r2SCAN gives BaIn2 in Imma (+0.75% biaxial strain in the (001) plane) a volume of 32.9 Å³/atom.
PBEsol gives Se4Sn5Te in R-3m a volume of 27.2 Å³/atom.
HSE06 predicts that Mg4SnTe5 in Immm has a volume of 27.4 Å³/atom.
TM predicts that AsOSc2 in R-3m has a volume of 15.3 Å³/atom.
optB86b-vdW predicts that Mg3Ni4Pd2Sb3 in Imm2 has a volume of 15.5 Å³/atom.
PET-OMat-S (machine-learned potential) gives AlIn2S2Se2 in C2/m a volume of 22.9 Å³/atom.
r2SCAN predicts that Cd2Mg2S3Se in Pmm2 (under 2 GPa) has a volume of 24.0 Å³/atom.
r2SCAN gives B2 LaZn a volume of 26.4 Å³/atom. Experiment gives LaZn (Pm-3m) a volume of 26.37 Å³/atom (diffraction).
HSE06+D3(BJ) gives Al2AsPSe8 in C2 a volume of 25.1 Å³/atom.
PBEsol gives NbPdS2 in R-3m a volume of 17.1 Å³/atom.
HSE06 gives Ag2O6SiTe in R3 a volume of 12.4 Å³/atom.
r²SCAN+SOC gives AuCaLi in Imm2 (under 6 GPa) a volume of 19.4 Å³/atom.
PBEsol gives AuCsKSb in P2_1/m (under 2 GPa) a volume of 33.0 Å³/atom.
PBEsol predicts that BeGe2MgP4 in I-4 ((110) plane strained biaxially by -2%) has a volume of 19.0 Å³/atom.
mBEEF predicts that AgCu2Ir in Pmm2 has a volume of 13.5 Å³/atom.
r²SCAN-L predicts that Au5Sc in P4/mmm has a volume of 18.6 Å³/atom.